Simulation summary

[r²SCAN shifted to the HSE06 gap] tungsten trioxide (WO3) (Pm): index of refraction at 589 nm for light polarized 50° from the c-axis = 2.17, index of refraction at 40° to the a-axis for a wavelength of 589 nm = 2.27, refractive index nb at 589 nm = 2.31; vs experiment: WO3 (P21/c): refractive index 2.5 (single crystal, 298 K, mean of principal indices, modified Chaulnes method)
[r²SCAN+rVV10 shifted to the HSE06 gap] Rb3Ho2BiS6 (C2/m): n(589 nm, E ⊥ ab) = 2.32, refractive index nb at 589 nm = 2.49, n (E ∥ a, λ = 589 nm) = 2.50
[r²SCAN+rVV10 shifted to the HSE06 gap] C11H8AgN3O3S (P-1): index of refraction at 20° to the a-axis for a wavelength of 589 nm = 1.60, index of refraction at 589 nm for light polarized 27° from the c-axis = 1.95, refractive index at 589 nm for light polarized at 54° to b = 1.99
[r²SCAN+rVV10 shifted to the HSE06 gap] rubidium chloride (RbCl5) (Cm): refractive index nb at 589 nm = 1.54, index of refraction at 589 nm for light polarized 14° from the c-axis = 1.93, index of refraction at 44° to the a-axis for a wavelength of 589 nm = 2.28
[r²SCAN+rVV10 shifted to the HSE06 gap] manganese antimony telluride (MnSb2Te4) (C2/m): index of refraction at 589 nm for light polarized 41° from the c-axis = 4.60, refractive index nb at 589 nm = 5.57, index of refraction at 15° to the a-axis for a wavelength of 589 nm = 5.73
[r²SCAN+rVV10 shifted to the HSE06 gap] tantalum selenide (Ta2Se9) (C2/c): refractive index nb at 589 nm = 2.98, index of refraction at 589 nm approximately perpendicular to the bc-plane = 3.09, index of refraction at 589 nm for light polarized 9° from the c-axis = 4.75
[r²SCAN+rVV10 shifted to the HSE06 gap] C13H17FO2 (C2): index of refraction at 589 nm approximately perpendicular to the bc-plane = 1.57, refractive index nb at 589 nm = 1.67, index of refraction at 589 nm for light polarized 5° from the c-axis = 1.73
[r²SCAN+U shifted to the HSE06 gap] neodymium magnesium iron oxide (Nd2MgFeO6) (P21/c): refractive index at 589 nm for light polarized at 27° to b = 2.39, index of refraction at 26° to the a-axis for a wavelength of 589 nm = 2.71, refractive index at 589 nm nearly normal to the ab plane = 3.04
[r²SCAN+rVV10 shifted to the HSE06 gap] Cl6CsNa2Sb (R3): no(589 nm) = 1.89, refractive index along the c axis at 589 nm = 1.87
[r²SCAN+U shifted to the HSE06 gap] Nd2NiMnO6 (P21/c): index of refraction at 589 nm for light polarized 24° from the c-axis = 2.46, refractive index nb at 589 nm = 2.49, index of refraction at 11° to the a-axis for a wavelength of 589 nm = 2.50
[r²SCAN+U shifted to the HSE06 gap] CoHO5P (P-1): index of refraction at 589 nm for light polarized 34° from the c-axis = 2.71, refractive index at 589 nm for light polarized at 49° to b = 2.82, refractive index at 589 nm for light polarized at 42° to b = 3.44
[r²SCAN+rVV10 shifted to the HSE06 gap] silver lead neptunium bromide (Ag2PbNpBr8) (P-1): refractive index at 589 nm for light polarized at 30° to b = 2.13, index of refraction at 589 nm for light polarized 19° from the c-axis = 2.25, index of refraction at 39° to the a-axis for a wavelength of 589 nm = 2.41
[r²SCAN shifted to the HSE06 gap] NaScCr2O8·2H2O (C2/c): index of refraction at 589 nm for light polarized 21° from the c-axis = 1.99, refractive index nb at 589 nm = 2.04, index of refraction at 42° to the a-axis for a wavelength of 589 nm = 2.11
[r²SCAN+rVV10 shifted to the HSE06 gap] barium copper protactinium sulfide (Ba2CuPaS5) (Cmc21): n (E ∥ a, λ = 589 nm) = 2.72, refractive index nb at 589 nm = 2.80, refractive index along the c axis at 589 nm = 2.54
[r²SCAN+rVV10 shifted to the HSE06 gap] bismuth telluride (Bi2Te3) (Pnma): n (E ∥ a, λ = 589 nm) = 5.57, refractive index nb at 589 nm = 5.80, refractive index along the c axis at 589 nm = 6.08; vs experiment: Bi2Te3 (R-3m): refractive index 9.2 (single crystal, at 11000 nm, 118 K, infrared); Bi2Te3 (phase not stated): refractive index 9.2 (single crystal, in the basal plane, over 8-14 um wavelength)
[r²SCAN+U shifted to the HSE06 gap] CaInCr2O8 (I-4m2): no(589 nm) = 3.26, refractive index along the c axis at 589 nm = 4.33
[r²SCAN+U shifted to the HSE06 gap] Li2Fe3(P2O7)2 (P21/c): refractive index nb at 589 nm = 1.69, index of refraction at 589 nm approximately perpendicular to the bc-plane = 1.69, index of refraction at 589 nm for light polarized 4° from the c-axis = 1.70
[r²SCAN+rVV10 shifted to the HSE06 gap] AtCrS (Pmmn): n (E ∥ a, λ = 589 nm) = 3.68, refractive index nb at 589 nm = 2.47, refractive index along the c axis at 589 nm = 3.60
[r²SCAN+rVV10 shifted to the HSE06 gap] F2HgN2 (C2/m): index of refraction at 44° to the a-axis for a wavelength of 589 nm = 1.57, refractive index nb at 589 nm = 1.58, index of refraction at 589 nm for light polarized 37° from the c-axis = 1.66
[r²SCAN shifted to the HSE06 gap] cesium neptunium niobium oxide (Cs2NpNb3O12) (R-3m): no(589 nm) = 2.25, refractive index along the c axis at 589 nm = 2.20
[r²SCAN+rVV10 shifted to the HSE06 gap] potassium holmium zirconium selenide (K3Ho3ZrSe8) (R-3m): no(589 nm) = 2.73, refractive index along the c axis at 589 nm = 2.38
[r²SCAN shifted to the HSE06 gap] titanium palladium antimonide (Ti3Pd4Sb4) (I-42m): no(589 nm) = 4.97, refractive index along the c axis at 589 nm = 4.93
[r²SCAN+rVV10 shifted to the HSE06 gap] AgSTeY (R-3m): no(589 nm) = 3.11, refractive index along the c axis at 589 nm = 3.19
[r²SCAN+U shifted to the HSE06 gap] H2Li3O16P4V2 (P1): index of refraction at 589 nm for light polarized 39° from the c-axis = 1.06, refractive index at 589 nm for light polarized at 45° to b = 1.63, index of refraction at 13° to the a-axis for a wavelength of 589 nm = 1.82